Compound & Symmetry & Case & experiment & Theory & Remark & Result \\
\hline
hexagonal CsMgCl$_{3}$ & P6$_{3}$/mmc & point defect S$_\text{Cl}$, 1/18 substitution & undoped CsMgCl3 (P63/mmc): band gap 8.5 eV & TPSS & - & calculated widest gap near the Fermi level 4.131 eV; calculated gap between filled and empty levels 1.001 eV \\
rhombohedral La$_{2}$FeAlO$_{6}$ & R$\bar{3}$ & point defect Hg$_\text{Al}$, 1/4 substitution & - & PBEsol+U & - & calculated widest gap near the Fermi level 0.779 eV; calculated gap between filled and empty levels 0.000 eV \\
rhombohedral MgInAlO$_{4}$ & R3m & neutral point defect In$_\text{Al}$, 28 atoms/cell & - & PBE0@PBE & - & calculated widest gap near the Fermi level 4.637 eV; calculated gap between filled and empty levels 4.637 eV \\
half-Heusler ZrCoBi & - & point defect Pb$_\text{Bi}$, 1/8 substitution & - & DFT (PBE) & - & calculated widest gap near the Fermi level 0.979 eV; calculated gap between filled and empty levels 0.000 eV \\
trigonal ordered AlSe$_{0.75}$S$_{0.25}$ & P3m1 & - & - & HSE03 & - & calculated widest gap near the Fermi level 1.742 eV; calculated gap between filled and empty levels 1.742 eV \\
Bi2VAsO8 & C2 & Cd substituting for Bi (site 2 of 2), 1 in 4 & - & DFT (PBEsol) & - & calculated widest gap near the Fermi level 2.255 eV; calculated gap between filled and empty levels 0.000 eV \\
InGaSe2 & - & Pb substituting for In in a sheet, 1 in 8 & - & DFT (PBEsol) & - & calculated widest gap near the Fermi level 0.692 eV; calculated gap between filled and empty levels 0.205 eV \\
galena (PbS) & Fm-3m & Au substituting for Pb, 25% Au & undoped PbS (Fm-3m): band gap 0.41 eV (powder, diffuse reflectance) & DFT (r2SCAN) & - & calculated widest gap near the Fermi level 0.434 eV; calculated gap between filled and empty levels 0.000 eV \\
trigonal ordered In$_{0.75}$Ga$_{0.25}$Se$_{0.75}$S$_{0.25}$ & P3m1 & - & - & PBE+D4 & - & calculated widest gap near the Fermi level 0.478 eV; calculated gap between filled and empty levels 0.478 eV \\
monoclinic Cd$_{3}$S$_{2}$Se & Cm & - & - & hybrid DFT (HSE06) & - & calculated widest gap near the Fermi level 1.956 eV; calculated gap between filled and empty levels 1.956 eV \\
GeSb2S4 & R3m & Se substituting for S (site 2 of 4), 1 in 16 & - & rev-vdW-DF2 & - & calculated widest gap near the Fermi level 0.267 eV; calculated gap between filled and empty levels 0.267 eV \\
orthorhombic RbNa$_{2}$BO$_{3}$ & Pmmn & point defect H$_\text{O}$ (5-fold site), H doping level: 8.33% & - & LAK & doubtful & calculated widest gap near the Fermi level 3.448 eV \\